First-principles data

When YMgZnAl (F-43m) (at 1.5 GPa) is calculated with LDA+U, the lowest optical phonon at the zone centre (negative if imaginary) is 143.0 cm⁻¹. We ran MACE-MPA-0 (machine-learned potential) on MgIn₂HfO₆ (R3, No. 146) and found that its shear modulus (Hill average) is 67.35 GPa, its Young's modulus (Hill average) is 175.5 GPa, its elastic constant C11 is 259.4 GPa, its elastic constant C12 is 119.6 GPa, its elastic constant C13 is 92.31 GPa and its elastic constant C33 is 217.1 GPa. When IrCuAl₂ (P4/mmm, No. 123) is calculated with DFT (PBEsol), the bulk modulus is 181 GPa. When ZrS2 (P-3m1) is measured, the highest zone-centre phonon is 335 cm⁻¹ (Raman at room temperature). When ZrS₂ (zirconium disulfide) (P6₃mc, No. 186) is calculated with BEEF-vdW (remark: without LO-TO splitting), the highest zone-center phonon is 336 cm-1. We ran DFT (PBEsol) on Sc₂MnRu₃Si₄ (C222, No. 21) (remark: doubtful: it relaxed to a cell whose proportions differ from the given one's by over 8%) and found that its bulk modulus is 166 GPa. We ran DFT (PBEsol) on Sc2HfZrTi4Sb4 (Amm2) and found that its volume is 20.0 Å³/atom. When Mg₃Sc₂Ru (P4/mmm, No. 123) is calculated with HSE12+SOC, the calculated band gap is 0.00 eV. We ran rVV10 on Zr₂SnS₂Se₄ (P3m1, No. 156) (-2.4% strain applied along the [112̄0] axis) and found that its lowest optical phonon at the zone centre (negative if imaginary) is 21.19 cm⁻¹.